Simulation summary

## ThAl4C4 [I4/m]
r²SCAN results
bulk elastic modulus: 172 GPa

## ordered ScTa0.5Nb0.5O4 [Immm]
r²SCAN results
mean atomic volume: 11.9 Å³ per atom

## ordered Ta0.5Nb0.5P [Pmm2], ε_biax = -1% in the (001) plane
PET-OMAD-S (machine-learned potential) results
energy difference ΔE with respect to the unstrained lattice: 3.427 meV per atom
half-trace of the in-plane stress tensor (compression negative): -3.506 GPa

## Mo2IrCu [Pmm2], under 6 GPa
PBEsol results
theoretical bandgap energy: 0.00 eV

## Ga2SeS, sheet
PBEsol results
remark: doubtful
ionization potential: 5.95 eV

## GeSe, isolated sheet, uniaxial strain εyy = -0.8%, y in-plane and ⊥ shortest lattice vector
HSE06@PBE results
remark: doubtful
ionization potential: 6.52 eV

## rock-salt ScAs [Fm-3m]
r2SCAN+SOC results
remark: without LO-TO splitting
highest-frequency Γ mode without LO–TO splitting: 234 cm⁻¹

## Zr2FeBiTe2 [P-4m2], ε_biax = +3% in the (001) plane
LDA results
net magnetization: 0.34 μB/atom

## ordered Ga0.625In0.375N [P3m1]
PBE results
vt (polycrystal): 3.482 km s⁻¹
ΘD (elastic): 487.0 K

## WAl2B2 [Imm2]
MACE-MPA-0 (machine-learned potential) results
mean atomic volume: 12.4 Å³ per atom

## TiSnS2Se2 [P3m1]
LDA results
remark: doubtful: it includes the strain energy of another functional's geometry
ΔEf: -0.82 eV/atom

## TaZr2GeO8 [P-4m2]
PBEsol results
remark: doubtful
density of states within about 0.4 eV of the Fermi energy: 0.200 states/eV per atom

## Cd5S2Se2Te [I-4m2]
PBE+D3(BJ) results
mean atomic volume: 28.5 Å³ per atom

## beta1-NiZn
PET-MAD-S 1.6 (machine-learned potential) results
remark: without LO-TO splitting
highest-frequency Γ mode without LO–TO splitting: 266 cm⁻¹

## PbZnS2 [Cm], ε_biax = -0.75% in the (010) plane
PBE0@PBE results
theoretical bandgap energy: 2.21 eV

## 1T-PtSe2, uniaxial strain ∥ [1-100]: +1.2%
PBE+D3(BJ) results
density of states within about 0.2 eV of the Fermi energy: 0.233 states/eV per atom
energy difference ΔE with respect to the unstrained lattice: 1.177 meV per atom
applied uniaxial stress (σ > 0 for tension): 1.630 GPa

## ZrS2 [P-3m1], in the unit cell of TiS2
optB88-vdW results
remark: without LO-TO splitting
highest-frequency Γ mode without LO–TO splitting: 369 cm⁻¹
measured: unstrained ZrS2 (1T trigonal, P-3m1): highest zone-centre phonon 334 cm⁻¹ (300 K, micro-Raman spectroscopy)

## PbCl2, isolated sheet, in the unit cell of PbBr2
HSE06@PBE results
theoretical bandgap energy: 3.90 eV

## Co6HfZr2Si6 [C2/m], ε_biax = +1% in the (100) plane
PBE results
a: 10.29 Å
b: 3.775 Å
c lattice constant: 11.32 Å
mass density: 7.167 g/cm3
average nearest-neighbor distance: 2.378 Å
smallest first-neighbour distance of cobalt: 2.241 Å

## LiAsF6 [R-3], +1.12% shear strain between [11-20] and [1-100]
PET-OMat-S (machine-learned potential) results
energy difference ΔE with respect to the unstrained lattice: 0.075 meV per atom
τ: 0.180 GPa

## LiSbF6 [R-3]
PBEsol results
mean atomic volume: 13.2 Å³ per atom

## Sc2AgTiN4 [P-6m2], ε_biax = -1.5% in the (0001) plane
PET-OMAD-S (machine-learned potential) results
energy difference ΔE with respect to the unstrained lattice: 5.602 meV per atom
half-trace of the in-plane stress tensor (compression negative): -5.000 GPa

## ordered In0.8Ga0.2P0.2Sb0.8 [Cm]
MACE-MPA-0 (machine-learned potential) results
ΔEf: -0.14 eV/atom

## Ir2Ni6TiSi3 [Pm]
PET-OMat-S (machine-learned potential) results
bulk elastic modulus: 208 GPa

## VCrSe2 [C2/m], ε_biax = +1% in the (001) plane
PBEsol results
net magnetization: 0.00 μB/atom

## MgGeN2 [R-3m]
PBE results
lowest optical-branch frequency at the BZ center (negative for an imaginary mode): 122.7 cm⁻¹

## ZnHfP2 [R3m], under 2 GPa
HSE06@PBE results
theoretical Eg^dir: 2.392 eV

## TaIr2WO8 [Cmm2], in the unit cell of TaNb2WO8
LDA results
theoretical bandgap energy: 0.00 eV

## 1T-HfSe2, +3% biaxial strain in (0001), no Poisson relaxation
HSE06 results
theoretical bandgap energy: 1.11 eV
measured: unstrained HfSe2 (P-3m1): band gap 1.13 eV

## InGaN2 [Cm], +1.8% shear strain between [100] and [010]
PBEsol results
orientationally averaged effective hole mass (harmonic average): 0.174 m_e
energy difference ΔE with respect to the unstrained lattice: 0.903 meV per atom
τ: 1.209 GPa

## TiSiC2 [P63mc]
PBE results
ΔEf: -0.14 eV/atom

## Ru5Pt3Ag2 [Cmmm]
PET-OMat-S (machine-learned potential) results
ΔEf: 0.36 eV/atom